## PtAuAg<sub>2</sub> (space group C2/m), (010) facet, 4.2 Å thick layer
DFT (PBEsol) results
work function: 4.81 eV

## CaMg<sub>5</sub>La<sub>2</sub> (space group I4/mmm), (100) facet, 9.9 Å thick layer
PET-OMAD-S (machine-learned potential) results
remark: doubtful: the cells may differ in a second way, such as a distortion that only some of them made, so their differences needn't come from the stated change
γ<sub>surf</sub>: 0.64 J m⁻²

## dinickel silicide (space group P-62m)
HSEsol results
remark: doubtful: it relaxed to a cell whose proportions differ from the given one's by over 8%
D(E) averaged from about 0.4 eV below to about 0.4 eV above E<sub>F</sub>: 0.175 states/eV per atom

## Ti5GeSb2 (space group I4/mcm)
PET-OMat-S (machine-learned potential) results
mean atomic volume: 17.7 Å^3/atom

## FrLuSe<sub>2</sub>, (11-20)-cut slab, slab thickness of about 8 Å, indexed in the ordered cell, Fr atoms nearest the surface replaced with Cs
BEEF-vdW results
VBM depth below vacuum: 4.42 eV

## TiIrCoAl (space group P4mm), (110) facet, 8.5 Å thick layer
HSE06 hybrid DFT results
calculated band gap: 0.00 eV

## Ca5SbP2 (space group Fmmm), C substituting for P, 1 in 8
r²SCAN+SOC results
remark: doubtful: it includes the strain energy of another functional's geometry
energy of substitution: 4.25 eV

## CuAsO2, neutral Cu vacancy in a sheet, 32-atom cell, from the pure elements
DFT-LDA results
remark: doubtful: it includes the strain energy of another functional's geometry
E<sub>form</sub>: 0.52 eV

## tetragonal Pt<sub>3</sub>Al (space group P4/mbm)
DFT (PBEsol) results
D(E) averaged from about 0.4 eV below to about 0.4 eV above E<sub>F</sub>: 0.531 states/eV per atom

## NbFeGe (space group Pnma), (001) facet, 10.5 Å thick layer
PET-OMat-S (machine-learned potential) results
γ<sub>surf</sub>: 2.34 J m⁻²

## Ba<sub>5</sub>V<sub>5</sub>O<sub>14</sub> (space group P-3m1), point defect N<sub>O</sub> (2-fold site), site fraction 1/14
DFT (PBEsol) results
D(E) averaged from about 0.4 eV below to about 0.4 eV above E<sub>F</sub>: 0.344 states/eV per atom
spin polarization ratio near the Fermi energy: 58.87 %
M<sub>tot</sub> per cell: 4 Bohr magnetons
maximum spin magnetic moment on a single atom: 1.248 Bohr magnetons

## Hf<sub>2</sub>PtS<sub>3</sub>Se<sub>3</sub> (space group Cm), two-dimensional crystal, 2L
r²SCAN+D3(BJ) results
remark: doubtful
VBM depth below vacuum: 5.97 eV

## ZrMo<sub>2</sub>B<sub>4</sub> (space group C2/m), point defect Ta<sub>Mo</sub>, site fraction 1/10
DFT (PBEsol) results
D(E) averaged from about 0.4 eV below to about 0.4 eV above E<sub>F</sub>: 0.346 states/eV per atom

## Ag6SiSO8 (space group I41/amd)
MACE-MPA-0 (machine-learned potential) results
mean atomic volume: 14.3 Å^3/atom
experimental value: volume 13.75 Å³/atom (diffraction)

## Hf<sub>4</sub>C<sub>2</sub>SbTe (space group P-6m2), point defect Si<sub>Sb</sub>, site fraction 1/4
HSE06 hybrid DFT results
D(E) averaged from about 0.4 eV below to about 0.4 eV above E<sub>F</sub>: 0.263 states/eV per atom

## FrLuO<sub>2</sub> (space group P6<sub>3</sub>/mmc), point defect V<sub>Lu</sub><sup>0</sup>, supercell size: 32 atoms
DD-r²SCANH results
remark: doubtful: the cell's symmetry or starting geometry may have kept it from a lower structure
calculated maximum gap around the Fermi energy: 2.720 eV
calculated energy gap between occupied and unoccupied states: 0.000 eV
M<sub>tot</sub> per cell: 3 Bohr magnetons
maximum spin magnetic moment on a single atom: 0.455 Bohr magnetons